Calculated properties

## MnCo (I41/amd)
DFT-PBE results
net moment: 0.0 μB/atom

## LaTiO2N (Imma)
DFT-HSE06 results
energy of formation: -2.8 eV/atom

## BaNiN (P42/mmc)
r²SCAN+rVV10 results
volume: 18 Å³/atom
lab value: BaNiN (Pnma): volume = 19.89 Å³/atom (diffraction)

## SnMoSiO7 (P1)
r²SCANh results
computed least direct gap: 3.91 eV
computed band gap with spin-orbit coupling: 3.88 eV
density: 4.75 g/cm³
energy above competing phases: 87 meV/atom

## BaVF4 (Cmc21)
r²SCAN+U results
volume: 16 Å³/atom

## spinel NiFe2O4
DFT-r2SCAN results
largest atomic moment: 3.84 μB
magnetisation: 0.00 T
lab value: ordered moment = 4.86 μB (inverse spinel, for Fe, tetrahedral A site, neutron diffraction), saturation magnetisation = 0.339 T (spinel, 298 K)

## Ba2Fe4Cr2O11 (R3)
r²SCAN+U results
computed least direct gap: 2.33 eV

## CrVO(PO4) (C2/c)
a study of an altermagnet's splitting in HSE06 (with r²SCAN's k-mesh correction) results
remark: from a coarse k-mesh
mean altermagnetic splitting in HSE06: 0.072 eV

## Tl2PtS2 (Pbam)
DFT-r2SCAN results
net moment: 0.0 μB/atom

## PbBeSiO4 (Cc)
DFT-PBE results
density: 5.73 g/cm³
energy above competing phases: -10 meV/atom
cohesive energy: 5.72 eV/atom

## Sr2MnFeO5 (I4mm)
DFT-r2SCAN results
net moment: 0.0 μB/atom

## LuTa2B6 (P6/mmm)
DFT-PBE results
volume: 10 Å³/atom

## CaAl2O4 (P2/c)
DFT-r2SCAN results
shear modulus: 58 GPa
Young's modulus: 154 GPa

## RuSi4P4 (P1)
G0W0 with the Wannier-Mott model (from r²SCAN) results
remark: with the Wannier-Mott model standing in for that equation, estimated for the indirect exciton, with the direct one at 2.37 eV
computed optical gap by G0W0 and the Bethe-Salpeter equation: 1.96 eV
lab value: optical gap = 1.9 eV (at an unstated temperature, by diffuse reflectance)

## ScCrB4 (Cmmm)
DFT-PBE results
shear modulus: 205 GPa
Young's modulus: 470 GPa

## orthorhombic FeAlO3
DFT-r2SCAN results
net moment: 0.0 μB/atom
lab value: saturation moment per atom = 0.08 μB (orthorhombic, powder, approximate, spontaneous magnetization per Fe)